{"formula": "ScMo2Al4", "sg": "I4/mmm", "case": "(101) surface, 16.5 Å film", "xc": "DFT (r2SCAN)", "surface formation energy [J m-2]": 1.9}
{"formula": "SnGeSi3", "sg": "C2/m, no. 12", "case": "neutral missing silicon atom (v_Si) (next to 1 Ge and 3 Sn), 30-atom cell, from the pure elements", "xc": "mBEEF", "remark": "doubtful: it includes the strain energy of another functional's geometry", "E_form [eV]": 1.6}
{"formula": "Sc3Te4", "sg": "Pbam", "case": "neutral Te vacancy (4-fold site), 28-atom cell, Sc-rich", "xc": "DFT (LDA)", "remark": "doubtful: it includes the strain energy of another functional's geometry", "E_form [eV]": 1.7}
{"formula": "Hf3NbCN2", "sg": "Imm2, no. 44", "case": "(010) surface, 4.5 Å film", "xc": "vdW-DF-cx", "work function Φ [eV]": 2.8}
{"formula": "Sr2Ir3PtGa4 intermetallic", "sg": "P-4m2, no. 115", "case": "lithium substitutional on gallium (Li_Ga) (site 1 of 3), 1 in 16", "xc": "BEEF-vdW", "density of states within about 0.4 eV of the Fermi energy [states/eV per atom]": 0.366}
{"formula": "Ti5Ru4Rh intermetallic", "sg": "P4/mmm, no. 123", "case": "(101) surface, 12.0 Å film", "xc": "hybrid DFT (HSE06)", "remark": "doubtful: it includes the strain energy of another functional's geometry", "surface formation energy [J m-2]": 3.0}
{"formula": "PtAg3", "sg": "I4/mmm", "case": "Cu substituting for Ag (site 1 of 2), 1 in 24", "xc": "DFT (r2SCAN)", "ΔE_sub [eV]": 0.2}
{"formula": "MgHgZn6S4Se4", "sg": "Fmm2, no. 42", "xc": "DFT (LDA)", "remark": "doubtful: it includes the strain energy of another functional's geometry", "formation energy [eV atom⁻¹]": -0.8}
{"formula": "magnesium cadmium zinc selenide MgCd6ZnSe8", "sg": "P-42m, no. 111", "case": "antimony substitutional on selenium (Sb_Se) (next to 3 Cd and 1 Mg), 1 in 16", "xc": "r2SCAN+D4", "remark": "doubtful", "total spin moment ms of the cell [μ_B]": 0.333, "maximum atom-resolved spin moment [μ_B]": 0.108}
{"formula": "CaNi2P4", "sg": "Fddd", "xc": "r2SCAN+rVV10", "formation energy [eV atom⁻¹]": -0.7}
{"formula": "hafnium tungsten oxide HfWO5", "sg": "Pm, no. 6", "case": "neutral missing tungsten atom (v_W) (site 2 of 2), 28-atom cell", "xc": "DFT (r2SCAN)", "remark": "doubtful", "maximum atom-resolved spin moment [μ_B]": 0.804}
{"formula": "Li2HgSiSe4", "sg": "I-42m, no. 121", "case": "(100) surface, 11.4 Å film", "xc": "hybrid DFT (HSE06)", "ionization energy [eV]": 5.6}
{"formula": "barium phosphide Ba5P4", "sg": "Cmce, no. 64", "case": "lanthanum substitutional on barium (La_Ba) (14-fold site), 1 in 20", "xc": "hybrid DFT (HSE06)", "computed largest spacing between adjacent energy levels near the Fermi level [eV]": 0.774, "computed E_LUMO − E_HOMO [eV]": 0.615, "total spin moment ms of the cell [μ_B]": 1, "maximum atom-resolved spin moment [μ_B]": 0.271}
{"formula": "Y3Mg2Ga intermetallic", "sg": "C2/m, no. 12", "xc": "hybrid DFT (HSE06)", "density of states within about 0.4 eV of the Fermi energy [states/eV per atom]": 0.640}
{"formula": "NaPb2O6I", "sg": "P21/c", "case": "S substituting for O (site 3 of 3), 1 in 24", "xc": "r2SCAN+rVV10", "computed largest spacing between adjacent energy levels near the Fermi level [eV]": 2.735, "computed E_LUMO − E_HOMO [eV]": 2.735}
{"formula": "Ge4Te3SSe4", "sg": "P1, no. 1", "xc": "r2SCAN+D3(BJ)", "remark": "doubtful: it includes the strain energy of another functional's geometry", "formation energy [eV atom⁻¹]": -0.2}
{"formula": "Ca3V2O8", "sg": "C2/m", "xc": "DFT (r2SCAN)", "volume per atom [Å^3/atom]": 13}
{"formula": "YAu4", "sg": "C2/m", "case": "Cd substituting for Au, 1 in 24", "xc": "DFT (r2SCAN)", "density of states within about 0.4 eV of the Fermi energy [states/eV per atom]": 0.250}
{"formula": "magnesium gallium tin nitride MgGa2SnN4", "sg": "Pm, no. 6", "case": "neutral magnesium-on-tin antisite defect (Mg_Sn), 32-atom cell, from the pure elements", "xc": "DFT (r2SCAN)", "E_form [eV]": 1.3}
{"formula": "Ba2AgCu intermetallic", "sg": "P21/m, no. 11", "case": "(010) surface, 9.3 Å film", "xc": "DFT-PBEsol", "density of states within about 0.2 eV of the Fermi energy [states/eV per atom]": 0.810}
{"formula": "HfSbTe", "sg": "Immm, no. 71", "xc": "hybrid DFT (HSE06)", "computed energy gap [eV]": 0.0}
{"formula": "strontium titanium oxide Sr3Ti2O6", "sg": "I4/mmm, no. 139", "case": "nitrogen substitutional on oxygen (N_O) (next to 1 Ti), 3.33% N", "xc": "DFT-PBEsol", "density of states within about 0.4 eV of the Fermi energy [states/eV per atom]": 0.357}
{"formula": "barium magnesium fluoride", "sg": "Cmcm, no. 63", "case": "(010) surface, 7.2 Å film", "xc": "r2SCAN+SOC", "computed energy gap [eV]": 7.6, "measured": "bulk BaMgF4 (Cmc21): optical gap = 9.5 eV (absorption onset from transmission and excitation spectra)"}
{"formula": "Rh3Sn4", "sg": "R-3m", "xc": "PET-OMAD-S (machine-learned potential)", "volume per atom [Å^3/atom]": 20}